First-principles data

SrDy2O4 [Pnma, orthorhombic] by r²SCAN => static dielectric constant 19.0
Ni3O4 [Cmmm, orthorhombic] by PBEsol+U => static dielectric constant 10.3
YPSe3S [P-1] by r2SCAN and r2SCAN+rVV10 => static dielectric constant 8.8
Sr3Ge2As4 [P21/c, monoclinic] by r2SCAN and r2SCAN+rVV10 => static dielectric constant 15.9
Ba2ZnAsP [Pmmn, orthorhombic] by r2SCAN and r2SCAN+rVV10 => static dielectric constant 20.4
Mg2InIrO6 [R3, rhombohedral] by r2SCAN and HSE06 => static dielectric constant 13.9
SiO2 [P21/c, monoclinic] by r²SCAN => static dielectric constant 4.0; vs experiment: SiO2 (amorphous, vitreous silica): static permittivity 3.8 (293 K)
ScCrS3 [R-3, rhombohedral] by r2SCAN and HSE06 => static dielectric constant 16.6
ABW-type LiZnAsO4·H2O by r²SCAN => static dielectric constant 7.1
Cr2P4O13 [P21/c, monoclinic] by r2SCAN+U and HSE06 => static dielectric constant 6.0
Ba3BPS7 [Pnma, orthorhombic] by r2SCAN and r2SCAN+rVV10 => static dielectric constant 11.3
ZnMnS2 [P3m1, trigonal] by r2SCAN and HSE06 => static dielectric constant 8.0
NaCaVO4 [Cmcm, orthorhombic] by r²SCAN => static dielectric constant 12.9; vs experiment: static permittivity 9.9 (polycrystal, 94.6% dense, Hakki-Coleman resonator)
Cs2RhOCl5 [Cmcm] by r2SCAN+rVV10 and HSE06 => static dielectric constant 6.1
Ca2(PO4)Cl [Pbcm] by r²SCAN => static dielectric constant 8.6
Cu2Mg3(PO4)3 [C2/c, monoclinic] by r2SCAN and HSE06 => static dielectric constant 6.5
Rb2(H3PO4)(SeO4) [Pc, monoclinic] by r²SCAN => static dielectric constant 5.7
MnGeS4 [C2/m] by r2SCAN+rVV10 and PBEsol+U => static dielectric constant 20.9
CaCu2S2 [P-3m1] by r²SCAN => static dielectric constant 12.5
CrSbS3 [Pnma, orthorhombic] by r2SCAN+rVV10 and PBEsol+U => static dielectric constant 31.8
TeO3 [C2/m] by r2SCAN and r2SCAN+rVV10 => static dielectric constant 6.8
CaV2O(PO4)2 [Pnma] by r2SCAN+U and HSE06 => static dielectric constant 9.8
Y4Al2O9 [P21/c, monoclinic] by r²SCAN => static dielectric constant 13.2
HgP2 [P-3m1, trigonal] by r2SCAN and r2SCAN+rVV10 => static dielectric constant 19.1